Simulation summary

1. WZ InAs: GFN1-xTB (tight binding) polycrystalline shear modulus in the Voigt-Reuss-Hill approximation 14.37 GPa, isotropic Young's modulus in the Voigt–Reuss–Hill (VRH) scheme 39.53 GPa, elastic tensor component C$_{11}$ 72.54 GPa, elastic tensor component C$_{12}$ 45.31 GPa, elastic tensor component C$_{13}$ 37.74 GPa, elastic tensor component C$_{33}$ 90.93 GPa [experiment: InAs (F-43m): shear modulus 30.5 GPa (isotropic average), Young's modulus 74 GPa]
2. In2Al2Sb3As (R3m), on the lattice of Ga2Al2Sb3As: DFT (PBEsol) calculated band gap 0.00 eV
3. Zr$_2$LaNaO$_6$ (No. 121): SevenNet-0 (machine-learned potential) (remark: without LO-TO splitting) maximum zone-center phonon frequency (no LO-TO splitting) 772 cm⁻¹
4. L10 AgAu, uniaxially strained by -3% along [100]: DFT (PBE) minimum optical phonon frequency ω$_{min}$ at the Γ point (imaginary modes negative) 82.40 cm⁻¹
5. PdPtNb$_2$Si$_2$ (No. 31), biaxial ε$_∥$ = +3%, (001) plane: DFT (PBEsol) electronic DOS in a window of about ±0.4 eV centered on the Fermi energy 0.561 states/eV per atom, energy relative to the unstrained structure 28.15 meV per atom, average of the two in-plane principal stresses (tension taken as positive) 9.917 GPa
6. MnS (No. 194), pressure: 10 GPa: DFT-LDA (remark: doubtful) electronic DOS in a window of about ±0.2 eV centered on the Fermi energy 0.307 states/eV per atom
7. Ag$_2$NiPd (No. 47), biaxial ε$_∥$ = +0.8%, (010) plane: DFT (PBEsol) net magnetization 0.11 μ_B/atom
8. CuPt-ordered InGaSb2 (R3m): DFT (PBEsol) bulk modulus K 46 GPa
9. CaCO$_3$ (No. 62), biaxial ε$_∥$ = +1.6%, (001) plane: DFT (PBE) (remark: doubtful) hole conductivity effective mass (directional harmonic mean) 2.931 m_e
10. BiMnRb (No. 129): HSE06 hybrid DFT net magnetization 0.00 μ_B/atom
11. Ge$_2$SbBiS$_5$ (No. 156): HSE06@PBE calculated band gap 0.85 eV
12. MgZnW2O8 (P2): DFT (PBEsol) formation energy from the elements -2.26 eV/atom
13. AuIrMn$_3$Mo$_3$ (No. 6): r2SCAN meta-GGA electronic DOS in a window of about ±0.2 eV centered on the Fermi energy 1.008 states/eV per atom
14. Zn$_2$SSe (No. 156), biaxial ε$_∥$ = -1.2%, (0001) plane: PET-OMAD-S (machine-learned potential) energy relative to the unstrained structure 2.642 meV per atom, average of the two in-plane principal stresses (tension taken as positive) -1.719 GPa
15. Mo4S4Se3Te (Pm): r2SCAN meta-GGA calculated E$_g$^dir 1.274 eV
16. SiGe (P63/mmc): DFT (PBEsol) electronic DOS in a window of about ±0.2 eV centered on the Fermi energy 0.367 states/eV per atom, average band velocity magnitude at E$_F$ 11.03 10⁵ m/s, polycrystalline shear modulus in the Voigt-Reuss-Hill approximation 28.95 GPa, isotropic Young's modulus in the Voigt–Reuss–Hill (VRH) scheme 77.65 GPa, relative energy E$_{rel}$ (reference: P3m1 structure) 249.0 meV per atom, ν$_H$ 0.341
17. MoTiSe$_2$Te$_2$ (No. 187), biaxial ε$_∥$ = +1.6%, (0001) plane: vdW-DF electronic DOS in a window of about ±0.2 eV centered on the Fermi energy 0.384 states/eV per atom
18. MoZrTi$_2$C$_4$ (No. 12), biaxial ε$_∥$ = +0.75%, (001) plane: DFT (PBEsol) mean atomic volume 10.7 A^3/atom
19. hexagonal ZnSe: GW (G0W0 from PBEsol) calculated band gap 2.38 eV [experiment: band gap 2.8 eV (wurtzite, 0 K, direct)]
20. MnMgTe$_2$ (No. 115): r2SCAN meta-GGA net magnetization 0.00 μ_B/atom
21. Ge$_3$Si$_3$N$_8$ (No. 146): DFT (PBEsol) (remark: doubtful) hole conductivity effective mass (directional harmonic mean) 1.482 m_e
22. Al$_4$GaAs$_5$ (No. 44), uniaxially strained by +0.5% along [001]: DFT-LDA (remark: without LO-TO splitting) maximum zone-center phonon frequency (no LO-TO splitting) 366 cm⁻¹
23. In$_4$Se$_3$S (No. 156): DFT-LDA mean atomic volume 27.0 A^3/atom
24. rock-salt GeSe (Fm-3m), -1.5% biaxial strain in the (001) plane: MS2 mean atomic volume 21.0 A^3/atom [experiment: unstrained GeSe (Pnma): volume 22.91 Å³/atom (diffraction)]
25. Au$_3$CsS$_2$ (No. 164): r2SCAN meta-GGA mean atomic volume 30.1 A^3/atom [experiment: volume 28.11 Å³/atom (diffraction)]
26. AlCrW$_2$N$_2$ (No. 99), biaxial ε$_∥$ = -1.5%, (001) plane: DFT (PBEsol) calculated band gap 0.00 eV
27. TiWO$_4$ (No. 119), pressure: 10 GPa: DFT (PBEsol) electronic DOS in a window of about ±0.2 eV centered on the Fermi energy 0.261 states/eV per atom
28. WNbS$_2$Te$_2$ (No. 156), uniaxially strained by +2.4% along [1$\bar{1}$00]: PBE+D3(BJ) electronic DOS in a window of about ±0.2 eV centered on the Fermi energy 0.642 states/eV per atom, energy relative to the unstrained structure 5.206 meV per atom, uniaxial stress σ (positive in tension) 3.388 GPa
29. PbGe7 (P3m1): MACE-MPA-0 (machine-learned potential) formation energy from the elements 0.10 eV/atom
30. Bi$_2$PbTe$_4$, nanosheet: vdW-DF-C09 ionization potential (IP) 5.44 eV
31. ZnCd$_3$S$_4$ (No. 215): DFT (PBEsol) polycrystalline shear modulus in the Voigt-Reuss-Hill approximation 20.64 GPa, isotropic Young's modulus in the Voigt–Reuss–Hill (VRH) scheme 56.03 GPa, elastic tensor component C$_{11}$ 81.11 GPa, elastic tensor component C$_{12}$ 57.39 GPa, elastic tensor component C$_{44}$ 29.91 GPa
32. B$_6$NP$_3$Sb$_2$ (No. 156): r2SCAN meta-GGA formation energy from the elements 0.13 eV/atom